{"formula": "SrCaZr₂O₆", "sg": "#44", "case": "at 10 GPa", "xc": "PBE0@PBE", "computed energy band gap [eV]": 6.50}
{"formula": "In₅BN₆", "sg": "#8", "xc": "rev-vdW-DF2", "computed energy band gap [eV]": 0.00}
{"formula": "SnSi3O8", "sg": "P3", "xc": "PBEsol", "remark": "doubtful", "computed energy band gap [eV]": 3.44}
{"formula": "half-Heusler TiNiSn", "sg": "F-43m", "xc": "PW91", "computed energy band gap [eV]": 0.43}
{"formula": "Zr₃CN", "sg": "#148", "case": "+0.8% [0001] uniaxial strain", "xc": "r2SCAN", "computed energy band gap [eV]": 0.00}
{"formula": "TiZr2Ta5Si4", "sg": "Cmm2", "case": "-3% uniaxial strain along [010], other dimensions held", "xc": "PBEsol", "computed energy band gap [eV]": 0.00}
{"formula": "Na₂O", "sg": "#224", "case": "constrained to the Ag₂O lattice", "xc": "PBE0", "computed energy band gap [eV]": 2.76}
{"formula": "Sr2IrCoO6", "sg": "I4/m", "xc": "PBE", "computed energy band gap [eV]": 0.00}
{"formula": "La₇Ni₃", "sg": "#186", "case": "biaxially strained by -1% in the (101̄0) plane", "xc": "PBE", "computed energy band gap [eV]": 0.00, "measured": "unstrained La7Ni3 (P63mc): band gap = 0 eV (a metal, no gap)"}
{"formula": "MgHgZnS₃", "sg": "#156", "case": "constrained to the CdHgZnS₃ lattice", "xc": "PBE0@PBE", "computed energy band gap [eV]": 2.53}
{"formula": "NbWSi₄", "sg": "#11", "case": "biaxially strained by -1.2% in the (001) plane", "xc": "PBE", "computed energy band gap [eV]": 0.00}
{"formula": "Al₄AsPSb₂", "sg": "#6", "case": "at 4.5 GPa", "xc": "HSE06@PBE", "computed energy band gap [eV]": 1.12}
{"formula": "CdBr2", "case": "sheet", "xc": "r2SCAN", "computed energy band gap [eV]": 3.94}
{"formula": "TeMoO₆", "sg": "#65", "xc": "HSE06@PBE", "computed energy band gap [eV]": 2.19}
{"formula": "InGaN2", "sg": "R3m", "case": "+0.5% uniaxial strain along [0001]", "xc": "HSE06@PBE", "computed energy band gap [eV]": 1.16, "measured": "In0.5Ga0.5N (alloy, wurtzite, P63mc): band gap = 1.75 eV (film, 295 K, optical absorption)"}
{"formula": "RbTl₂Bi", "sg": "#225", "xc": "PBE", "computed energy band gap [eV]": 0.00}